1. monoclinic In$_2$Sc$_3$Al$_3$N$_8$ [#6], cell parameters taken from In$_2$Ga$_3$Al$_3$N$_8$: GGA-PBE average nearest-neighbour interatomic distance 1.943 angstrom, average of the 4 shortest interatomic distances from the Sc site 2.054 angstrom
2. alpha-nickel monosulfide, (11$\bar{2}$0) biaxial strain, ε$_∥$ = +2.4%, ε$_⊥$ = 0: GGA-PBEsol electronic density of states near the Fermi level (within about 0.2 eV) 0.652 states/eV per atom, strain energy 13.90 meV per atom, ⟨σ$_∥$⟩ (tension positive) 7.129 GPa
3. orthorhombic CdSnO$_2$ [#74]: PBE+D3(BJ) enthalpy of formation -1.05 eV atom⁻¹
4. HfIn3N4 [Pm-3m], on the lattice of HfSc3N4: GGA-PBEsol electronic density of states near the Fermi level (within about 0.2 eV) 0.249 states/eV per atom
5. rhombohedral Cr$_3$Pd$_5$Pb$_2$ [#166]: GGA-PBE magnetic moment per atom 0.02 μB per atom
6. cubic AlSb (aluminium antimonide) [#216], under biaxial strain of -2.4% in the (001) plane: HSE06@PBE calculated VBM–CBM gap 1.58 eV [lab value: unstrained AlSb (F-43m): band gap = 1.6 eV (300 K)]
7. wurtzite Si$_{0.5}$Ge$_{0.5}$ [#186]: GGA-PBE calculated direct band gap 0.371 eV
8. tetragonal LaAgSb$_2$ [#129]: PET-OMat-S (machine-learned potential) B$_0$ 58 GPa [lab value: bulk modulus = 74 GPa (powder, synchrotron XRD in a diamond anvil cell)]
9. Zn2GeSiN4 [Pc], -3% biaxial strain in the (010) plane: revPBE+D3(BJ) hole conductivity effective mass (directional harmonic mean) 1.090 m₀
10. Nb3VO8 [Cmmm]: optB88-vdW (remark: not the ground state; doubtful: it includes the strain energy of another functional's geometry) enthalpy of formation -2.86 eV atom⁻¹
11. hexagonal YAgO$_2$ [#187], initialized in the P3m1 phase: GGA-PBEsol (remark: doubtful) electronic density of states near the Fermi level (within about 0.2 eV) 0.129 states/eV per atom
12. LaYAl2O6 [R32], -0.8% biaxial strain in the (0001) plane: GGA-PBE electron effective mass 1.25 m₀